Comparing methods with experiment: volume

C7H5N5 (P21/m). Experiment gives 10.90 Å³/atom (296 K, diffraction). Calculations give 10.03 Å³/atom with r²SCAN+rVV10.

L10 PtZn (P4/mmm). Experiment gives 14.40 Å³/atom (diffraction). Calculations give 14.28 Å³/atom with HSE06, 14.15 Å³/atom with r2SCAN and 14.62 Å³/atom with PBE.

AgFeV2O7 (P-1). In the lab it is 12.93 Å³/atom (293 K, diffraction). Calculations give 12.82 Å³/atom with r2SCAN and 12.89 Å³/atom with r²SCAN+U.

C5H6BiCl4N (Cc). Experiment gives 15.42 Å³/atom (298 K, diffraction). Calculations give 15.11 Å³/atom with r²SCAN+rVV10.

C4H4Mn3O10P2 (P-1). Experiment gives 10.93 Å³/atom (293 K, diffraction). Calculations give 10.65 Å³/atom with r²SCAN+U+rVV10.

Hg11Ga4P4Cl16 (C2/m). Measurements give 29.07 Å³/atom (293 K, diffraction). Calculations give 29.51 Å³/atom with PET-OMAD-S (machine-learned potential), 28.7 Å³/atom with r²SCAN+rVV10 and 27.41 Å³/atom with LDA.

Mn3GeC (I4/mcm). Experiment gives 11.68 Å³/atom (diffraction). Calculations give 11.63 Å³/atom with r2SCAN, 11.2 Å³/atom with PBE and 11.16 Å³/atom with MACE-MPA-0 (machine-learned potential).

C5H4INO (P21/c). Measurements give 13.63 Å³/atom (295 K, diffraction). Calculations give 12.78 Å³/atom with r²SCAN+rVV10.